{"formula": "hexagonal Pt6Au5Zn", "sg": "P-6m2", "case": "-0.8% biaxial strain parallel to (10-10)", "xc": "DFT (PBEsol)", "volume [Å³/atom]": 15.6}
{"formula": "cubic lanthanum trihydride", "case": "uniaxially strained by +0.5% along [110]", "xc": "DFT (r2SCAN)", "remark": "doubtful: the gap is so narrow that the bands may be crossed or inverted", "computed smallest direct gap [eV]": 0.255, "measured": "unstrained LaH3 (Fm-3m): optical gap 1.87 eV"}
{"formula": "trigonal MoWSSe3", "sg": "P3m1", "xc": "hybrid DFT (HSE06)", "computed smallest direct gap [eV]": 2.020}
{"formula": "rock-salt lead(II) telluride", "sg": "Fm-3m", "xc": "DFT (LDA)", "remark": "without LO-TO splitting", "highest zone-center phonon frequency [cm-1]": 50, "measured": "highest zone-centre phonon 18 cm⁻¹ (rock salt, 5 K, optical spectroscopy)"}
{"formula": "Ba2ZrTiO6", "sg": "P4mm", "case": "-2.4% biaxial strain in the (001) plane", "xc": "rigid-ion Morse (force field)", "remark": "doubtful", "volume [Å³/atom]": 13.4}
{"formula": "orthorhombic Au6SnGe", "sg": "Pmm2", "xc": "DFT (PBEsol)", "volume [Å³/atom]": 17.9}
{"formula": "trigonal YHfZr2", "sg": "P3m1", "xc": "DFT (PBE)", "density of states within about 0.4 eV of the Fermi level [states/eV per atom]": 1.136}
{"formula": "FeCo2Ni", "sg": "P-6m2", "xc": "LAK", "remark": "doubtful: it includes the strain energy of another functional's geometry", "formation energy [eV/atom]": 0.09}
{"formula": "Zn2SSe", "sg": "P-4m2", "xc": "DFT (PBE)", "energy relative to the P3m1 structure [meV/atom]": -1.32}
{"formula": "trigonal In2AlSb2As", "sg": "P3m1", "xc": "DFT (PBEsol)", "lattice constant a [Å]": 4.418, "lattice constant c [Å]": 10.78, "density [g/cm³]": 5.241, "mean distance to the nearest neighbour [Å]": 2.634, "shortest distance from Sb to its first shell of neighbours [Å]": 2.686, "longest distance from Sb to its first shell of neighbours [Å]": 2.808}
{"formula": "rhombohedral TaNbMn2Ru4", "sg": "R-3m", "xc": "DFT (PBE)", "formation energy [eV/atom]": -0.21}
{"formula": "trigonal AgPd2AuSn2", "sg": "P3m1", "xc": "MACE-MPA-0 (machine-learned potential)", "remark": "without LO-TO splitting", "highest zone-center phonon frequency [cm-1]": 141}
{"formula": "B1-molybdenum mononitride", "xc": "SevenNet-0 (machine-learned potential)", "volume [Å³/atom]": 10.3, "measured": "MoN (P63mc): volume 10.01 Å³/atom (diffraction)"}
{"formula": "Li2ZrMoO6", "sg": "R3", "xc": "AM05+U", "remark": "doubtful", "mean electron effective mass [m_e]": 1.68}
{"formula": "cubic Gd3InC", "sg": "Pm-3m", "xc": "DFT (PBE)", "volume [Å³/atom]": 24.7}
{"formula": "rhombohedral TiRuO3", "sg": "R3c", "case": "5 GPa", "xc": "DFT (PBEsol)", "mean electron effective mass [m_e]": 0.77}
{"formula": "B2 AuCd", "sg": "Pm-3m", "xc": "PET-OMat-S (machine-learned potential)", "volume [Å³/atom]": 19.5, "measured": "volume 18.30 Å³/atom (diffraction)"}
{"formula": "monoclinic magnesium metatitanate", "sg": "C2/m", "xc": "rigid-ion Morse (force field)", "remark": "doubtful: it relaxed to a cell whose proportions differ from the given one's by over 8%", "volume [Å³/atom]": 11.6, "measured": "MgTiO3 (R-3): volume 10.25 Å³/atom (diffraction)"}
{"formula": "tetragonal Ca2HfZrO6", "sg": "P4/mmm", "xc": "SevenNet-l3i5+D3(BJ) (machine-learned potential)", "formation energy [eV/atom]": -3.23}
{"formula": "monoclinic Mg3ZnF8", "sg": "C2/m", "xc": "WC", "formation energy [eV/atom]": -3.33}
{"formula": "monoclinic W3MoS4Se4", "sg": "Pm", "case": "uniaxially strained by -0.75% along [010]", "xc": "DFT (LDA)", "remark": "doubtful", "mean electron effective mass [m_e]": 0.60}
{"formula": "Pb3GeSSe7", "case": "two-dimensional (2D) nanosheet, lattice fixed to that of Sn3GeSSe7", "xc": "DFT (PBEsol)", "work function [eV]": 5.64}
{"formula": "rhombohedral InAlSb2", "sg": "R3m", "xc": "DFT (r2SCAN)", "computed smallest direct gap [eV]": 0.657}
{"formula": "trigonal In2Ga3AlP6", "sg": "P3m1", "case": "lattice fixed to that of In2Ga3AlAs6", "xc": "DFT (PBEsol)", "elastic constant C33 [GPa]": 110.4, "elastic constant C44 [GPa]": 34.92, "Poisson's ratio (Hill average)": 0.163, "longitudinal speed of sound in a polycrystal [km/s]": 5.096, "transverse speed of sound in a polycrystal [km/s]": 3.232, "elastic Debye temperature [K]": 364.3}